| compound | symmetry | case | theory | remark | result | expt. |
|---|---|---|---|---|---|---|
| delafossite YCuO2 | R-3m | - | r2SCAN+rVV10 | - | self-trapped hole level depth 0.65 eV; E<sub>ST</sub>(h⁺) 0.15 eV | - |
| LaIrO<sub>4</sub> | No. 14 | (10-2)-oriented surface | r2SCAN meta-GGA | - | E<sub>vac</sub> − E<sub>F</sub> 5.17 eV | - |
| HgCd8Be7O16 | I-4 | - | r2SCANh | - | magnetic moment 0.00 μB/atom | - |
| rock-salt TiN | Fm-3m | - | DFT-LDA | - | bulk elastic modulus 322 GPa | bulk modulus 277 GPa |
| ZrTiSe<sub>4</sub> | No. 10 | - | optB86b-vdW | - | atomic volume 23.3 Å³ per atom | volume 23.13 Å³/atom (diffraction) |
| Ba<sub>5</sub>Sc<sub>6</sub>O<sub>14</sub> | No. 36 | - | r2SCAN meta-GGA | - | high-frequency dielectric constant 3.43; frequency of the softest optical mode at the Brillouin-zone center 26 cm-1; max. Gamma-point phonon frequency (incl. LO/TO splitting) 745 cm-1 | - |
| Sc<sub>3</sub>AsTe<sub>2</sub> | No. 12 | - | r2SCAN+rVV10 | - | elongation of the equilibrium crystal shape 1.01; ECS flatness 1; percentage of total facet area from the dominant form in the equilibrium morphology 67 %; weighted surface energy γ̄ (Wulff shape) 0.66 J m⁻²; energy of formation for a particle 5 nanometres in size -1.315 eV atom⁻¹ | - |
| TlSe-type InGaTe2 | I4/mcm | (110) surface | RPBE | relaxed again to a volume 13% larger than its try's | E<sub>ads</sub> of CO (RPBE) -0.02 eV; E<sub>ads</sub> of COOH (RPBE) 0.69 eV; RPBE adsorption energy difference (CO minus COOH) -0.71 eV | - |
| Zn<sub>12</sub>Ti<sub>23</sub>GeO<sub>60</sub> | No. 8 | - | r2SCAN meta-GGA | - | formation enthalpy -2.75 eV atom⁻¹ | - |
| ThRh<sub>2</sub>Si<sub>2</sub> | No. 139 | - | r2SCAN meta-GGA | - | atomic volume 17.1 Å³ per atom | - |
| Y<sub>3</sub>ZrO<sub>6</sub> | No. 148 | - | HSE06 hybrid DFT | - | calculated smallest direct gap 1.06 eV | - |
| PbMg<sub>7</sub>Zn<sub>56</sub>O<sub>64</sub> | No. 8 | - | r2SCAN meta-GGA | - | atomic volume 11.9 Å³ per atom | - |
| B1 magnesium selenide | - | - | HSE06 hybrid DFT | - | atomic volume 20.4 Å³ per atom | - |
| Ba<sub>2</sub>Cu<sub>2</sub>S<sub>3</sub> | No. 12 | Mg in an interstitial position | r2SCAN+rVV10, against HSE06's band edges | - | donor ionisation energy (E<sub>C</sub> − E<sub>D</sub>) 0.69 eV; deepest defect transition level, from the nearer of the VBM and CBM 0.69 eV | - |
| Cu<sub>2</sub>MgSnTe<sub>4</sub> | No. 121 | - | r2SCAN+rVV10 | no self-trapped carrier was found | E<sub>ST</sub>(h⁺) 0.00 eV | - |
| K3Au4 | Cmcm | (041) surface | r2SCAN meta-GGA | - | specific surface energy 0.34 J m⁻² | - |